DFT results

| Compound | Symmetry | Case | observed | Method | Remark | Result |
|---|---|---|---|---|---|---|
| Zr2SSe2Te | Pm | - | - | DFT (LDA) | - | average DOS within approximately ±0.2 eV of the Fermi level 0.184 states/eV per atom |
| tetragonal Ca1 Cs1 P1 | P4/nmm, No. 129 | -1% (001) biaxial strain | - | DFT-HSE06 | - | calculated band gap 2.45 eV |
| orthorhombic Al4 As1 P2 Sb1 | Amm2, No. 38 | - | - | DFT (LDA) | - | m_h* (harmonic average over directions) 0.262 m₀ |
| HfNbO4 | I-4m2 | at 16 GPa | - | DFT-r2SCAN | - | average DOS within approximately ±0.2 eV of the Fermi level 0.601 states/eV per atom; unscreened plasma energy averaged over polarisation directions 2.965 eV; unscreened plasma energy in the basal plane 3.338 eV; ω_p ∥ c 2.022 eV; ρ × λ (directional average) 15.65 10⁻¹⁶ Ω m²; in-plane ρλ product 14.13 10⁻¹⁶ Ω m² |
| D03 Fe3Ga | Fm-3m | +6.75% shear strain between [001] and [110] | unstrained Fe3Ga (Fm-3m): ordered moment 2.5 μB (for Fe) | r2SCAN+SOC | - | average DOS within approximately ±0.2 eV of the Fermi level 0.699 states/eV per atom; highest spin moment of any atom 2.639 μ_B; maximum absolute site-resolved orbital moment m_orb 0.066 μ_B |
| rhombohedral Ca1 F6 Mn1 | R3̄, No. 148 | (0001) plane strained biaxially by +1.5%, remaining dimensions unchanged | - | DFT-r2SCAN | doubtful: it relaxed to a cell whose proportions differ from the given one's by over 8% | lowest optical-branch frequency at the BZ center (negative for an imaginary mode) 96.87 1/cm |
| tetragonal Cu2 Ni1 | I4/mmm, No. 139 | -2.4% [110] uniaxial strain | - | optPBE-vdW | without LO-TO splitting | highest optical phonon frequency at Γ 238 1/cm |
| MgMo2O4 | Fd-3m | - | - | DFT-HSE06 | - | calculated band gap 0.00 eV |